Calculated properties

| Crystal | Symmetry | Functional | Result | measured |
|---|---|---|---|---|
| NaAuF6 | R-3 | HSE06 | V/N 16.1 Å³ per atom | - |
| NaClO4 | P-43m | HSE06 | V/N 14.0 Å³ per atom | NaClO4 (Cmcm): volume 13.58 Å³/atom (diffraction) |
| trigonal ZrBa₂N₂ | P3̄m1 | vdW-DF-cx | V/N 21.4 Å³ per atom | - |
| rhombohedral ReAg₂Cl₆ | R3̄ | HSE06+D3 | maximum local magnetic moment 1.84 Bohr magnetons; μ_0M 0.00 T; min(E_non-FM) − E_FM -13 meV per magnetic atom | - |
| Mo3Si4N9 | P-6m2 | PBE | crystallographic density D_x 4.84 g/cm³; ΔE vs. competing phases 16 meV atom⁻¹; cohesion energy 6.13 eV atom⁻¹; DOS(E_F) 0.08 per eV per atom | - |
| tetragonal BeBaI₄ | P4/nbm | r2SCAN+rVV10 | V/N 37.7 Å³ per atom | - |
| monoclinic GeP | - | r2SCAN+rVV10 | formation energy per atom -0.02 eV atom⁻¹ | formation enthalpy -21 kJ/mol (298.15 K) |
| trigonal BaSi₂ | - | r²SCAN | formation energy per atom -0.42 eV atom⁻¹ | BaSi2 (Pnma): formation enthalpy -36.6 kcal/mol (298 K) |
| triclinic In₂ScI₇ | P1 | r2SCAN+rVV10 | net magnetization 0.00 μB per atom | - |
| tetragonal ZnCs₃Br₅ | I4/mcm | PBE | net magnetization 0.00 μB per atom | - |
| CsSbB2O6 | Cc | r2SCAN+rVV10 | net magnetization 0.00 μB per atom | - |
| monoclinic LaTeI | P2₁/c | r2SCAN+rVV10 | net magnetization 0.00 μB per atom | - |